Within PBE, WSmBa2O6 in Fm-3m is found to have a volume of 16 Å³/atom.
Within r2SCAN, Sc2BaF8 in C2/m is found to have a volume of 12 Å³/atom.
Within r2SCAN, BeLiSbF6 in P21 is found to have a volume of 13 Å³/atom.
Within PBE, SrCrHO2 in C2221 is found to have a volume of 12 Å³/atom.
Lu2ScTl3 in Cmmm was studied in r2SCAN, where its volume equals 24 Å³/atom.
Within r2SCAN, Li7TlBi2Te in I4mm is found to have a volume of 22 Å³/atom.
Within r2SCAN, Fe2B7 in C2/m is found to have a volume of 7 Å³/atom.
wolframite TaInO4 in P2/c was studied in PBE, where its volume equals 12 Å³/atom. Experiment gives it a volume of 11.98 Å³/atom (diffraction).